| Crystal | Space group | Case | experiment | Theory | Remark | Highest phonon wavenumber at q = 0 (without LO–TO splitting) [cm-1] |
|---|---|---|---|---|---|---|
| Hf5Pd3 | P4/mmm | on the lattice of Hf5Ni3 | - | DFT (PBEsol) | without LO-TO splitting | 191 |
| hexagonal MnGe | P6/mmm, No. 191 | - | - | PET-OMat-S (machine-learned potential) | without LO-TO splitting | 311 |
| tetragonal W$_3$Cr$_5$ | P4/mmm, No. 123 | - | - | PET-OMat-S (machine-learned potential) | without LO-TO splitting | 321 |
| RbAu3S2 | P-3m1 | - | - | SevenNet-0 (machine-learned potential) | without LO-TO splitting | 331 |
| cubic ZnPd$_2$Cu | Fm-3m, No. 225 | - | - | MACE-MPA-0 (machine-learned potential) | without LO-TO splitting | 185 |
| trigonal Sr$_3$SeTe$_2$ | P-3m1, No. 164 | - | - | PET-MAD-S 1.6 (machine-learned potential) | without LO-TO splitting | 171 |
| TiRhCuSi2 | I-4m2 | - | - | PET-OMat-S (machine-learned potential) | without LO-TO splitting | 540 |
| orthorhombic Pb$_3$Ge$_5$ | Amm2, No. 38 | +2.25% (010) biaxial strain, out-of-plane dimension fixed | - | DFT (PBEsol) | without LO-TO splitting | 221 |
| rutile SnO2 | P42/mnm | +0.75% biaxial strain in the (100) plane | unstrained SnO2 (rutile, P42/mnm): highest zone-centre phonon 779.2 cm⁻¹ (powder, Raman) | PBEsol+D3(BJ)-ATM+SOC | without LO-TO splitting | 742 |
| EuPtSn2Si | I4mm | - | - | hybrid DFT (HSE06) | without LO-TO splitting | 367 |
| trigonal BaP$_2$O$_6$ | P-31m, No. 162 | with the lattice vectors of RaP$_2$O$_6$ | - | DFT (r2SCAN) | without LO-TO splitting | 907 |
| double perovskite Sr$_2$AlTaO$_6$ | Fm-3m, No. 225 | +2.4% uniaxial deformation along [001], cell otherwise fixed | - | BEEF-vdW | without LO-TO splitting | 804 |
| monoclinic Cs$_4$AuI$_2$Cl | P2/m, No. 10 | - | - | DFT (r2SCAN) | without LO-TO splitting | 95 |
| anti-Ruddlesden–Popper Ca4As2O | I4/mmm | - | - | DFT (PBEsol) | without LO-TO splitting | 426 |
| 2-MnP$_4$ | P-1, No. 2 | (010) biaxial strain, ε = +1% | - | DFT (PBEsol) | without LO-TO splitting | 526 |
| YAsV2O8 | I-4m2 | - | - | DFT (r2SCAN) | without LO-TO splitting | 932 |